Simulation summary

cubic cesium lead tribromide in Pm$\bar{3}$m was studied in r2SCAN meta-GGA, where its Hill shear modulus equals 9.21 GPa, its Hill Young's modulus E$_{H}$ equals 24.14 GPa, its C11 equals 50.12 GPa, its C12 equals 6.77 GPa and its C44 equals 4.75 GPa. In the lab, CsPbBr3 (Pm-3m) shows a C44 of 2.45 GPa (at 420 K, by inelastic neutron scattering, on a single crystal). In the lab, CsPbBr3 (Pnma) shows a Young's modulus of 15.8 GPa.

Within PET-OMat-S (machine-learned potential), ZnCdSb$_{4}$ in F222 is found to have an enthalpy of formation of 0.02 eV per atom.

HgBa in Pm$\bar{3}$m (+2% (001) biaxial strain) was studied in PBE+D4 (remark: without LO-TO splitting), where its highest Γ-point phonon frequency equals 70 1/cm.

A nanosheet of ZrHfS$_{2}$Se$_{2}$ (under an in-plane biaxial strain of -0.75%) was studied in GGA-PBEsol, where its electron affinity equals 5.29 eV.

boron phosphide in P$\bar{6}$m2 (+2% (0001) biaxial strain) was studied in r2SCAN meta-GGA (remark: doubtful), where its hole effective mass (harmonic mean over directions) equals 0.371 m_e.

VTaO4 in Cmmm (+1% biaxial strain in the (100) plane) was studied in r2SCAN meta-GGA, where its density of electronic states g(E) within roughly 0.2 eV on either side of the Fermi level equals 0.446 states/eV per atom, its spin polarization P close to the Fermi level equals 99.99 % and its max. atomic spin moment m$_{s}$ equals 1.851 μB.

Within DFT-LDA, BiPbAg$_{2}$I in P3m1 is found to have an enthalpy of formation of -0.02 eV per atom.

Within GGA-PBEsol, AlGa$_{3}$N$_{4}$ in P3m1 (biaxially strained by +3% in the (0001) plane, cell otherwise fixed) is found to have a calculated direct gap E$_{g}$,dir of 1.889 eV. As measured, AlGa3N4 (alloy, P63mc) has a band gap of 3.95 eV (film, 106 nm, 300 K, spectroscopic ellipsometry).

manganese disulfide in Pnnm (+3% (001) biaxial strain) was studied in GGA-PBE, where its magnetization M equals 0.00 μB/atom.

Within GGA-PBEsol, rhombohedral Bi in R-3m (remark: doubtful: the k-mesh, or the interpolation on it, may be too coarse) is found to have a density of electronic states g(E) within roughly 0.2 eV on either side of the Fermi level of 0.046 states/eV per atom.

Within GGA-PBEsol, TaNb7C4N4 in C2 (+1.6% biaxial strain in the (001) plane) is found to have a density of electronic states g(E) within roughly 0.4 eV on either side of the Fermi level of 0.533 states/eV per atom, an elastic strain energy of 9.224 meV per atom and an average in-plane normal stress (+ tensile, − compressive) of 8.368 GPa.

ScFeBi$_{2}$O$_{6}$ in R3 was studied in MACE-MPA-0 (machine-learned potential) (remark: without LO-TO splitting), where its highest Γ-point phonon frequency equals 601 1/cm.

Ti2NbCo8Cu in Pmm2 (-1% biaxial strain in the (001) plane) was studied in r2SCAN meta-GGA, where its distance from cobalt to the furthest atom in its first coordination sphere equals 2.761 angstrom and its strain along the (001) plane normal equals 0.985 %.

Within GGA-PBE, MoCuN$_{2}$ in P6$_{3}$/mmc (remark: doubtful: it includes the strain energy of another functional's geometry) is found to have an enthalpy of formation of 0.12 eV per atom.

titanium(II) sulfide in P$\bar{6}$m2 was studied in GGA-PBE (remark: doubtful: it includes the strain energy of another functional's geometry), where its E − E(R$\bar{3}$m) equals -138.2 meV per atom.

Within PET-OMat-S (machine-learned potential), ZrBaCs$_{2}$S$_{4}$ in P$\bar{3}$m1 is found to have a Hill shear modulus of 11.73 GPa, a Hill Young's modulus E$_{H}$ of 30.54 GPa, a C11 of 42.68 GPa, a C12 of 23.08 GPa, a C13 of 13.47 GPa and a C33 of 45.65 GPa.